DFT results

At the HSE03 level, rhombohedral ordered AlAs<sub>0.2</sub>Sb<sub>0.8</sub> (R3m, No. 160) (-2.4% biaxial strain in the (0001) plane, other dimensions held) shows a calculated minimum direct band gap of 1.059 eV.
According to r²SCAN, rhombohedral MgIn<sub>2</sub>SnO<sub>6</sub> (R3, No. 146) (-0.5% uniaxial strain along [1-100]) has a calculated minimum direct band gap of 2.567 eV.
At the r²SCAN level, tetragonal Sr<sub>2</sub>CdSe<sub>2</sub>F<sub>2</sub> (P-4m2, No. 115) shows a calculated minimum direct band gap of 2.446 eV.
At the AK13 level, monoclinic AgCdInSe<sub>3</sub> (Cm, No. 8) shows a calculated minimum direct band gap of 0.927 eV.
According to HSE, trigonal Cd<sub>5</sub>ZnS<sub>4</sub>Te<sub>2</sub> (P3m1, No. 156) has a calculated minimum direct band gap of 0.678 eV.
At the r²SCAN level, monoclinic ordered Sc<sub>0.5</sub>In<sub>0.25</sub>Al<sub>0.25</sub>N (Pm, No. 6) (+1.5% biaxial strain in the (010) plane) shows a calculated minimum direct band gap of 2.298 eV.
According to rev-vdW-DF2, orthorhombic SiSe<sub>2</sub> (at 1 GPa) (remark: doubtful: two programs disagree under rev-vdW-DF2) has a calculated minimum direct band gap of 1.555 eV.
According to MGGAC, orthorhombic Bi<sub>2</sub>S<sub>3</sub> has a calculated minimum direct band gap of 2.002 eV. In experiments on Bi2S3 (Pnma), the smallest direct gap is 1.7 eV (electrodeposited film).
According to r2SCAN+rVV10, trigonal Sn<sub>3</sub>PtS<sub>3</sub>Se<sub>5</sub> (P3m1, No. 156) has a calculated minimum direct band gap of 1.163 eV.
According to PBE0-1/3, rhombohedral ordered Ga<sub>0.25</sub>Al<sub>0.75</sub>N (R3m, No. 160) (on the lattice of InAl3N4) has a calculated minimum direct band gap of 5.117 eV. As measured, Ga0.25Al0.75N (alloy, wurtzite, P63mc) has a band gap of 5.25 eV (film, 300 K, deep-UV photoluminescence).
According to N12-SX, Ca3WO6 (C2/m) (+3% uniaxial strain along [100]) has a calculated minimum direct band gap of 4.761 eV.
According to vdW-DF-C09, rhombohedral ordered InTe<sub>0.5</sub>Se<sub>0.25</sub>S<sub>0.25</sub> (R3m, No. 160) (remark: doubtful: the gap is so narrow that the bands may be crossed or inverted) has a calculated minimum direct band gap of 0.021 eV.
At the HSE level, tetragonal K<sub>2</sub>BaTa<sub>2</sub>O<sub>7</sub> (I4/mmm, No. 139) (at 8 GPa) shows a calculated minimum direct band gap of 3.982 eV.
At the LDA level, tetragonal K<sub>2</sub>NaSbO<sub>4</sub> (I-4, No. 82) (remark: doubtful: it relaxed to a cell whose proportions differ from the given one's by over 8%) shows a calculated minimum direct band gap of 2.752 eV.
According to HSE, cubic NaCdCl<sub>3</sub> (Pm-3m, No. 221) has a calculated minimum direct band gap of 4.249 eV.
According to HSE03, orthorhombic Rb<sub>3</sub>AuI<sub>2</sub> (Immm, No. 71) has a calculated minimum direct band gap of 3.737 eV, a hole eff. mass (directional harmonic avg.) of 2.914 m₀, a G<sub>H</sub> of 4.95 GPa, a Young's modulus E in the Hill approximation of 12.66 GPa, a Poisson's ratio (Voigt–Reuss–Hill average) of 0.278 and a polycrystalline longitudinal sound velocity of 2.026 km/s.